Computed values

Within AM05, La2Au2SbP (P3m1) is found to have a N(E) within ~0.2 eV of E_F of 0.480 states/eV per atom.

PtIrSi (P4/nmm) was studied in HSE06 hybrid DFT, where its N(E) within ~0.2 eV of E_F equals 0.311 states/eV per atom.

Within r2SCAN meta-GGA, TiIrCoAl (F-43m) (pressure: 16 GPa) is found to have a N(E) within ~0.2 eV of E_F of 0.259 states/eV per atom, an average Fermi velocity of 4.629 10⁵ m/s, a spin polarization P close to the Fermi level of 99.99 % and a maximum atom-resolved spin moment of 1.194 μ_B.

ZrTa2N (P4/nmm) was studied in MS-B86bl, where its N(E) within ~0.2 eV of E_F equals 0.630 states/eV per atom.

Within DFT (PBEsol), Zr2Ir3Ga2 (R-3m) is found to have a N(E) within ~0.2 eV of E_F of 0.293 states/eV per atom.

Within WC, PdIn2 (Fm-3m) is found to have a N(E) within ~0.2 eV of E_F of 0.382 states/eV per atom and an average Fermi velocity of 11.48 10⁵ m/s.

Ba2RuZnO6 (Fm-3m) (uniaxial [111] strain of +1%) was studied in HSE06 hybrid DFT (remark: not the ground state; doubtful: the run may have ended in a false, metastable or unconverged electronic or spin state), where its N(E) within ~0.2 eV of E_F equals 0.315 states/eV per atom and its strain energy equals -4.793 meV/atom.

LaNiAl4Ge2 (R-3m) (-2% equibiaxial strain in (0001)) was studied in HSE06 hybrid DFT, where its N(E) within ~0.2 eV of E_F equals 0.169 states/eV per atom, its strain energy equals 10.53 meV/atom and its average in-plane stress (tensile positive) equals -4.426 GPa.

Within DFT (PBEsol), ordered Al0.5In0.5GaNAs (Pm) (+1.5% equibiaxial strain in (001)) is found to have a N(E) within ~0.2 eV of E_F of 0.026 states/eV per atom, a strain energy of 4.633 meV/atom and an average in-plane stress (tensile positive) of 2.853 GPa.

Within LDA (VWN), Zn3Sc2Os (P4/mmm) (in the unit cell of Mg3Sc2Os) is found to have a N(E) within ~0.2 eV of E_F of 0.429 states/eV per atom.

Within DFT (PBEsol), TaNi (P4/nmm) (+0.75% equibiaxial strain in (001)) is found to have a N(E) within ~0.2 eV of E_F of 0.558 states/eV per atom, an average Fermi velocity of 4.380 10⁵ m/s, a strain energy of 1.549 meV/atom and an average in-plane stress (tensile positive) of 2.303 GPa.

Within r2SCAN meta-GGA, MnPd2In (Fm-3m) is found to have a N(E) within ~0.2 eV of E_F of 0.407 states/eV per atom, an average Fermi velocity of 8.612 10⁵ m/s, a spin polarization P close to the Fermi level of -17.06 % and a maximum atom-resolved spin moment of 4.304 μ_B. When it is measured, the ordered moment is 4.3 μB (powder, for Mn, neutron diffraction).